{"compound": "tetragonal AlGe₂As", "space_group": "I4̄2d", "method": "hybrid DFT (HSE06)", "theoretical least direct gap [eV]": 1.07, "density [g/cm³]": 4.33, "energy above competing phases [meV/atom]": 288}
{"compound": "rhombohedral Rb₄Pt₃S₅", "space_group": "R3c", "method": "DFT (r2SCAN)", "lattice thermal conductivity along a at 300 K by the Boltzmann equation in r2SCAN [W/(m K)]": 0.59, "lattice thermal conductivity along b at 300 K by the Boltzmann equation in r2SCAN [W/(m K)]": 0.59, "lattice thermal conductivity along c at 300 K by the Boltzmann equation in r2SCAN [W/(m K)]": 0.27, "free path beyond which half of the heat is carried at 300 K by the Boltzmann equation in r2SCAN [nm]": 17.6, "mean lattice thermal conductivity with one isotope of each element at 300 K by the Boltzmann equation in r2SCAN [W/(m K)]": 0.48, "share of the heat-carrying phonons' scattering that is by four-phonon collisions at 300 K by the Boltzmann equation in r2SCAN [%]": 9.1}
{"compound": "hexagonal TiTa₃B₈", "space_group": "P6/mmm", "system": "spin-orbit: if heavy", "method": "Eliashberg theory (on r2SCAN's linear response, with PBEsol's spin-orbit correction)", "coherence length without defects in r2SCAN, with any correction for spin-orbit coupling [nm]": 233, "product of λ and the phonons' mean square energy in r2SCAN, with any correction for spin-orbit coupling [meV²]": 1266}
{"compound": "Pb4Ru4O13", "space_group": "F-43m", "method": "DFT (r2SCAN)", "magnetic moment [μB per atom]": 0.00}
{"compound": "cubic ZnSn₃O₄", "space_group": "Fm3̄m", "method": "hybrid DFT (HSE06)", "theoretical least direct gap [eV]": 1.47, "theoretical band gap with spin-orbit coupling [eV]": 1.14, "density [g/cm³]": 6.25, "energy above competing phases [meV/atom]": 107}
{"compound": "tetragonal LaSmO₂Te", "space_group": "I4mm", "method": "hybrid DFT (HSE06)", "density [g/cm³]": 6.99, "energy above competing phases [meV/atom]": 7}
{"compound": "Li2S", "space_group": "P63/mmc", "method": "r2SCAN with the gap of HSE06, with independent particles", "highest principal long-wave refractive index": 2.02, "energy of the single oscillator that stands for its dispersion [eV]": 8.0}
{"compound": "HgIn2GaS3", "space_group": "P-3m1", "method": "HSE06+D3", "volume [Å³ per atom]": 24.9}
{"compound": "LiHfO(AsO4)", "space_group": "Pnma", "system": "(011) surface", "method": "DFT (r2SCAN)", "remark": "perhaps lowered by a distortion", "surface energy [J/m²]": 1.01}
{"compound": "cubic EuTiO₃ (europium titanate)", "space_group": "Pm3̄m", "method": "DFT (r2SCAN)", "remark": "the magnetic order is undecided", "magnetic moment [μB per atom]": 0.00, "expt.": "EuTiO3 (perovskite, slightly tetragonal at low temperature, I4/mcm): saturation moment per atom = 1.346 μB (powder, SQUID magnetometry)"}
{"compound": "Ru4AlSi3", "space_group": "R-3m", "system": "spin-orbit: if heavy", "method": "phonons alone in r2SCAN, at 300 K", "phonon-limited resistivity at 300 K [μΩ cm]": 6.18, "mean free path of electrons at 300 K in r2SCAN, with any correction for spin-orbit coupling [nm]": 27.4}
{"compound": "tetragonal Ba₇Bi₃O₂", "space_group": "I4/mmm", "method": "r2SCAN+rVV10", "theoretical band gap [eV]": 0.00}